* tetragonal Sr2CoPd3Ga4 (space group No. 115): PBEsol+SOC net magnetization 0.1 μB per atom
* hexagonal Mn6ZnSn (space group No. 187): AM05 (remark: not the ground state) net magnetization 0.8 μB per atom
* cubic BaCrF6 (space group No. 225), spins parallel: HSE06 net magnetization 0.2 μB per atom
* triclinic C6H6Cl6FeO9Ru2 (space group No. 2), at 1.5 GPa: optB88-vdW net magnetization 0.1 μB per atom
* monoclinic Ca2RuBiO6 (space group No. 12): MS-B86bl net magnetization 0.3 μB per atom
* rhombohedral BaNiSe2O8 (space group No. 148): r2SCAN net magnetization 0.2 μB per atom
* trigonal Eu2H3Cl (space group No. 164), +1.6% biaxial strain in the (0001) plane: LDA net magnetization 2.3 μB per atom
* 1T-VTe2, spins ferromagnetic: HSE06+D3(BJ) net magnetization 0.5 μB per atom
* cubic TiCoNiAl (space group No. 216): r2SCAN (remark: doubtful) net magnetization 0.5 μB per atom
* monoclinic Pd3Co2In2 (space group No. 12): PBEsol net magnetization 0.4 μB per atom
* CrFe2Co (space group I-4m2): BEEF-vdW (remark: doubtful) net magnetization 0.8 μB per atom
* Ba3SrFe2O9 (space group P-3m1): r²SCAN+SOC net magnetization 0.0 μB per atom
* tetragonal Fe7AlN2 (space group No. 123): PBEsol net magnetization 1.0 μB per atom
* tetragonal Hf5FeAg4 (space group No. 123): PBEsol net magnetization 0.0 μB per atom
* tetragonal CdCoO2 (space group No. 129): PBEsol (remark: not the ground state) net magnetization 0.8 μB per atom
* tetragonal CaFeIrGe2 (space group No. 119), +1.5% biaxial strain in the (100) plane, other dimensions held: HSE06 net magnetization 0.7 μB per atom
* tetragonal Ba2UCuO6 (space group No. 139): PBEsol net magnetization 0.1 μB per atom
* tetragonal HfCrAl6 (space group No. 123): LDA (VWN) net magnetization 0.2 μB per atom
* tetragonal LuFeNO (space group No. 123), spins up-up-down-down: AM05 net magnetization 0.0 μB per atom
* tetragonal YNiO2 (space group No. 123), on the lattice of LaNiO2: PBEsol (remark: doubtful) net magnetization 0.0 μB per atom
* tetragonal MnRu2In3 (space group No. 123): PBEsol net magnetization 0.5 μB per atom
* HfCrIr6 (space group P4/mmm): mTASK net magnetization 0.0 μB per atom
* tetragonal UMn2Ge2 (space group No. 139), +1.2% biaxial strain in the (001) plane: PBEsol net magnetization 1.1 μB per atom; vs experiment: unstrained UMn2Ge2 (I4/mmm): saturation moment per atom 1.23 μB (single crystal, pulsed-field magnetisation along the easy c axis)
* tetragonal CuTa2O6 (space group No. 136): WC net magnetization 0.1 μB per atom
* orthorhombic BiNiO3 (space group No. 74): SCAN net magnetization 0.2 μB per atom
* orthorhombic Fe3Pt2PdNi6 (space group No. 25), at 2.5 GPa: r²SCAN-L net magnetization 1.2 μB per atom
* Ta2WVSe8 (space group P3m1): HSE06 (remark: doubtful) net magnetization 0.1 μB per atom
* cubic CaVO3 (space group No. 221), on the lattice of SrVO3: r²SCAN+rVV10 net magnetization 0.2 μB per atom
* tetragonal Fe6SnSi (space group No. 123), +2.4% uniaxial strain along [110]: PBEsol net magnetization 1.4 μB per atom
* rhombohedral Mn2Pb3Se3Te2 (space group No. 166): PBEsol net magnetization 1.0 μB per atom
* tetragonal CrMoN2 (space group No. 123): HSE06 (remark: doubtful: the run may have ended in a false, metastable or unconverged electronic or spin state) net magnetization 0.3 μB per atom
* VAu2 (space group Cmcm), +3.6% biaxial strain in the (010) plane: HLE17 net magnetization 0.0 μB per atom